Benchmark for TlInS2 (R-3m)

Lattice constant c
- calculated, r²SCAN: 22.43 Å
- measured: 22.23 Å (α-NaFeO2 type, normal conditions, quenched high-pressure phase)
- measured: 22.227 Å (diffraction)

Volume
- calculated, RPBE: 25.91 Å³/atom
- calculated, HSE: 24.25 Å³/atom
- calculated, r²SCAN: 24.25 Å³/atom
- calculated, rev-vdW-DF2: 24.21 Å³/atom
- calculated, GGA-PBE: 24.89 Å³/atom
- calculated, MACE-MPA-0 (machine-learned potential): 24.8 Å³/atom
- measured: 23.39 Å³/atom (diffraction)

Lattice constant a
- calculated, r²SCAN: 3.872 Å
- measured: 3.83 Å (α-NaFeO2 type, normal conditions, quenched high-pressure phase)